ordered YPt₅Al₁.₅Ga₀.₅ in No. 38 by r2SCAN -> lattice constant a 5.798 Å, lattice constant b 5.796 Å, lattice constant c 15.09 Å, density 14.93 g/cm³, mean distance to the nearest neighbour 2.658 Å
Pt₄Ni₃PdAu₄Ga₄ in No. 107 by HSE06 -> energy of formation -0.39 eV/atom
silicon carbide in No. 156, +1% [11̄00] uniaxial strain by PET-OMAD-S (machine-learned potential) -> energy relative to the unstrained cell 1.449 meV/atom, uniaxial stress, positive in tension 4.428 GPa
Mg₄Ta₂O₉ in No. 165, P3̄c1 configuration, 17% heteroatomic pairs by PBEsol -> calculated band gap 1.93 eV
Zn₂EuSb₂ in No. 164 by PBEsol+SOC -> density of states within about 0.2 eV of the Fermi level 0.871 states/eV per atom, largest spin moment on one atom 6.536 μB, largest orbital moment on one atom, in size 0.298 μB
1T-platinum disulfide in No. 164 by r2SCAN+D3(BJ) -> bulk modulus 51 GPa
Sr₂Bi₂O₇ in No. 12 by WC -> mean electron mass 0.45 m_e
Pd₃Co in No. 194, +0.75% isotropic strain within the (0001) plane by PBEsol -> density of states within about 0.2 eV of the Fermi level 1.409 states/eV per atom, spin polarisation near the Fermi level -75.24 %, largest spin moment on one atom 2.080 μB, magnetocrystalline anisotropy (positive for an easy axis) 0.126 meV/atom, magnetocrystalline anisotropy per volume (positive for an easy axis) 1.454 MJ/m³, orbital moment of the most magnetic element 0.125 μB; vs experiment: Co0.25Pd0.75 (alloy, Fm-3m): magnetic anisotropy constant 0.07 MJ/m³ (perpendicular film anisotropy Ku = MsHk/2, 50 nm sputtered film on MgO seed, nominal composition, approximate); unstrained Pd3Co (alloy, Fm-3m): ordered moment 2 μB (for Co, neutron diffuse scattering)
ordered Ga₀.₇₅Al₀.₂₅P₀.₅As₀.₅ in No. 42, +0.5% isotropic strain within the (100) plane by GFN1-xTB (tight binding) -> volume 22.9 Å³/atom
La₃NdTe₄Cl₄ in No. 42 by HSE06 -> net moment 0.25 μB/atom
Ag7In in Pmmm, on the lattice of Ag7Al by PBEsol -> density of states within about 0.2 eV of the Fermi level 0.263 states/eV per atom, shear modulus (Hill average) 34.17 GPa, Young's modulus (Hill average) 94.89 GPa, Poisson's ratio (Hill average) 0.389, longitudinal speed of sound in a polycrystal 4.133 km/s, transverse speed of sound in a polycrystal 1.765 km/s
In₃GaNAs₃ in No. 160, under 8 GPa by PBEsol -> calculated band gap 0.00 eV
ReGe in No. 198, keeping the MnGe lattice by r2SCAN -> density of states within about 0.2 eV of the Fermi level 0.633 states/eV per atom
RuFeP4 in P2/m, +2% biaxial strain in the (001) plane by rMS-RPBEl -> mean electron mass 1.06 m_e
BaZr₄O₉ in No. 59, keeping the BaTi₄O₉ lattice by GW (G₀W₀@PBE) -> calculated smallest direct gap 4.692 eV
CuAuIn₃ in No. 10, keeping the PdAuIn₃ lattice by r2SCAN -> mean distance to the nearest neighbour 2.750 Å, mean distance from the Cu site to its 11 nearest neighbours 2.942 Å
Na2NiPbO4 in P2/m by HSE06 -> mean electron mass 0.36 m_e
DySnO in No. 129 by HSE12s (remark: not the ground state) -> calculated band gap 0.00 eV
Si5C in P2/m, -0.75% biaxial strain in the (001) plane by Tersoff (force field) -> volume 15.9 Å³/atom
BaRuGeO₆ in No. 149 by SevenNet-l3i5 (machine-learned potential) -> volume 14.8 Å³/atom
RuPtP in F-43m, +1% biaxial strain in the (110) plane by PBEsol -> calculated band gap 0.00 eV
Sc₅Sb₄S in No. 139 by HSE06 -> calculated band gap 0.00 eV
GeHfO₃ in No. 221, under 12 GPa by TASK -> mean electron mass 0.31 m_e
ordered Cs₁.₅Na₁.₅Bi in No. 156 by PBEsol+D3(BJ) (remark: doubtful: it includes the strain energy of another functional's geometry) -> energy of formation -0.43 eV/atom
gahnite (zinc aluminate), +1% [110] uniaxial strain by vdW-DF2 -> calculated band gap 4.33 eV
Ni4In3Sn2Sb in P3m1 by PET-OMat-S (machine-learned potential) -> elastic constant C44 46.91 GPa, Poisson's ratio (Hill average) 0.350, longitudinal speed of sound in a polycrystal 3.897 km/s, transverse speed of sound in a polycrystal 1.874 km/s, elastic Debye temperature 234.4 K
PtNi₈ in No. 139 by PBEsol+DMFT -> largest lasting moment of a d shell in the paramagnet 0.347 μB, largest instantaneous moment of a d shell 1.049 μB, mass enhancement of the quasiparticles 2.220
MnRu₂Li in No. 225 by r2SCAN (remark: not the ground state; doubtful) -> density of states within about 0.2 eV of the Fermi level 0.958 states/eV per atom, mean Fermi velocity 4.067 10⁵ m/s, spin polarisation near the Fermi level 42.01 %, shear modulus (Hill average) 27.57 GPa, Young's modulus (Hill average) 77.93 GPa, elastic constant C11 154.1 GPa
RuF₂Br₂ in No. 65 by PBEsol (remark: not the ground state) -> largest spin moment on one atom 1.541 μB
CsRbCdFeH₆ in No. 156 by PBEsol -> energy of formation -0.20 eV/atom
TaCo in No. 11 by r2SCAN -> mean distance from the Co site to its 12 nearest neighbours 2.761 Å
Ni7Zn3 in C2/m, spins alternating (010) planes by MS1 (remark: doubtful: a label or description may not fit the structure that was computed) -> density of states within about 0.4 eV of the Fermi level 0.705 states/eV per atom, largest spin moment on one atom 0.491 μB